DFT results

Crystal	Space group	System	Method	Remark	Result	experiment
V3PbC	Cmcm	-	r2SCAN	-	volume 14.3 Å^3/atom	-
Sr3Zn	P4/mmm, tetragonal	+3% equibiaxial strain in (001)	r2SCAN	-	density of states within about 0.2 eV of the Fermi energy 0.980 states/eV per atom; average v_F 3.451 10⁵ m/s; strain-induced change in total energy 5.934 meV atom⁻¹; mean in-plane stress (negative in compression) 0.823 GPa	-
Bi3NbO7	C222_1, orthorhombic	-	DD-RSH-CAM	-	calculated smallest valence-to-conduction band gap at the same k-point 3.564 eV	-
C18H10F2N2	P2_1/c, monoclinic	-	HSE06+D3	doubtful: two programs disagree under rVV10	lattice constant c 7.841 Å	-
VRuCoGa	F-43m, cubic	-	LDA	-	net magnetization 0.17 Bohr magnetons per atom	VRuCoGa (alloy, Pm-3m): saturation moment per atom 0.21 μB (5 K, VSM magnetisation isotherm up to 40 kOe)
Zr4N2O5	I4cm, tetragonal	+1% equibiaxial strain in (110)	PBEsol	without LO-TO splitting	highest phonon wavenumber at q = 0 (without LO–TO splitting) 744 cm⁻¹	-
TlGaO2	Ima2, orthorhombic	-	PBEsol	-	ΔH_f -1.46 eV/atom	-
Nb15Co	Cmmm, orthorhombic	[010] axis strained uniaxially by -0.8%	HSE06	-	calculated E_gap 0.00 eV	-
HgIrF6	R-3	-	HSE06	-	largest local magnetic moment (spin contribution) 0.631 μB	-
ε-Bi2O3	-	-2.4% equibiaxial strain in (001)	HSE06	-	calculated E_gap 3.13 eV	unstrained Bi2O3 (δ): band gap 2.75 eV (indirect)
cubic double perovskite ScPb2TaO6	-	-	MVS	-	electron effective mass m* 0.28 m_0	-
Y2Au2ZnHg2	P-1, triclinic	P-1-ordered, unlike-pair fraction 75%	r2SCAN	-	elastic Debye temperature θ_D 191.5 K	-
AgFe2SbTe4	Aem2, orthorhombic	+2.4% (001) biaxial strain, out-of-plane dimension fixed	HSE06	-	largest local magnetic moment (spin contribution) 3.426 μB	-
SmIr3B	Pm-3m, cubic	-	r2SCAN	-	bulk modulus K 222 GPa	-
Sc2Ge2O7	C2/m, monoclinic	in the unit cell of Sc2Si2O7	LAK	-	directional harmonic mean hole mass ⟨1/m_h*⟩⁻¹ 1.701 m_0	-
Fe2Cu4InGa	P4/mmm	-	PBEsol	-	net magnetization 0.63 Bohr magnetons per atom	-
CsAlS2	Immm, orthorhombic	under 8 GPa	r2SCAN	-	volume 24.0 Å^3/atom	-
AlSiO3	P-31m, trigonal	[1-100] axis strained uniaxially by -1%	HSE06	-	a-axis lattice constant 4.676 Å; lattice constant c 5.602 Å; ρ 3.207 g/cm³; average nearest-neighbour interatomic distance 1.701 Å; d_min(Si–first shell) 1.656 Å; d_max from Si to its first coordination shell 1.659 Å	-
Au4Ga3Pb3	P3m1, trigonal	-	WC	doubtful: it includes the strain energy of another functional's geometry	ΔH_f -0.14 eV/atom	-
Bi2Te3-type In2Te3	-	[11-20] axis strained uniaxially by +2.25%	rVV10	-	volume 32.4 Å^3/atom	unstrained In2Te3 (F-43m): volume 35.18 Å³/atom (diffraction)
PbBeZn2S4	P3m1	on the lattice of PbBeZn2Se4	r2SCAN	-	directional harmonic mean hole mass ⟨1/m_h*⟩⁻¹ 0.544 m_0	-
InNF	C2/m, monoclinic	-	optB86b-vdW	-	calculated smallest valence-to-conduction band gap at the same k-point 2.360 eV	-
PbCoS2	P4/nmm	-	r2SCAN	-	net magnetization 0.42 Bohr magnetons per atom	-
Sr3Mg2P4	C2/m, monoclinic	-1% equibiaxial strain in (100)	vdW-DF2	-	volume 25.4 Å^3/atom	-